C5H7ClN2NiO4 (Pna21): calculated and measured properties

### Volume
| source | value | notes |
|---|---|---|
| r²SCAN+rVV10 | 10.49 Å³/atom | calculated |
| measured | 11.03 Å³/atom | 293 K, diffraction |